Computed values

HSE06 predicts that the (010) surface of Ti₆MoCo₅ (Cmmm) (film 18.8 angstroms in thickness) has a workfunction of 4.42 eV.

HSE06 predicts that the (110) surface of CrPt₅ (P4/mmm) (film 3.8 angstroms in thickness) has a theoretical Eg of 0.00 eV.

Experiment gives RbPb2Br5 (I4/mcm) an optical gap of 3.36 eV (tetragonal (NH4)Pb2Br5 type, powder, 300 K, diffuse reflectance UV-Vis). HSE06 predicts that RbPb₂Br₅ (I4/mcm) has a theoretical max. energy gap near EF of 3.871 eV and a theoretical E_LUMO − E_HOMO of 3.871 eV.

r²SCAN gives Pt2Au3 (R-3m) a theoretical Eg of 0.00 eV.